Computed values

compound  symmetry  case  observed  functional  remark  result
Mg2AuInS4  I-42m  -  -  WC  doubtful: it includes the strain energy of another functional's geometry  formation energy per atom -0.9 eV/atom
ZnMn2CrO6  R3  -0.75% biaxial strain in the (0001) plane  -  SOGGA11  -  net magnetic moment μ 0.4 Bohr magnetons per atom
Pb2MgCdSn2Se6  C2  -0.5% biaxial strain in the (010) plane  -  PBEsol  doubtful: the gap is so narrow that the bands may be crossed or inverted  calculated direct band gap 0.234 eV
Cs2PbHgCl6  Fm-3m  -3.6% uniaxial strain along [111]  -  HSE06  -  calculated E_gap 2.2 eV
Ta2NbB6  R-3m  -  -  PBEsol  -  formation energy per atom -0.7 eV/atom
Li2HgSnS2Se2  Fmm2  -  -  BEEF-vdW  -  effective mass of electrons 0.18 mₑ
ZnInGaSnN4  Aem2  Cm order with 100% unlike pairs  -  CAM-B3LYP  doubtful: it includes the strain energy of another functional's geometry  energy relative to the Pm ordering -48.58 meV/atom
ErTiSi  P4/nmm  +2.4% biaxial strain in the (110) plane  -  PBEsol  -  calculated E_gap 0.0 eV
AlB2-type TaB2  -  +3% biaxial strain in the (10-10) plane  unstrained TaB2 (P6/mmm): volume 8.98 Å³/atom (diffraction)  MACE-MPA-0 (machine-learned potential)  -  average volume per atom 10 A^3/atom
Sc8Mn3SnN2  Amm2  -  -  HSE06  -  DOS near E_F (about ±0.4 eV) 0.515 states/eV per atom; spin polarization near the Fermi level -4.57 %; maximum spin magnetic moment on a single atom 4.423 μ_B
Ba2CuPd3Zn4  C222  +2% uniaxial strain along [100]  -  HSE06  -  calculated E_gap 0.0 eV
BaSb3  P21/c  -2.4% biaxial strain in the (001) plane  -  PBEsol  doubtful: the gap is so narrow that the bands may be crossed or inverted  calculated E_gap 0.1 eV
Cu2HgIn2Se5  Cm  -  -  PBEsol  -  formation energy per atom -0.4 eV/atom
C6Br8O4  P-1  at 3 GPa  -  DD-r²SCANH  -  calculated direct band gap 4.176 eV
Ti2CoPt2Si4  P-3m1  -  -  MVS  -  calculated E_gap 0.0 eV
Mg4Sn3GeAs8  P1  +2% uniaxial strain along [001]  -  PBEsol  -  average volume per atom 27 A^3/atom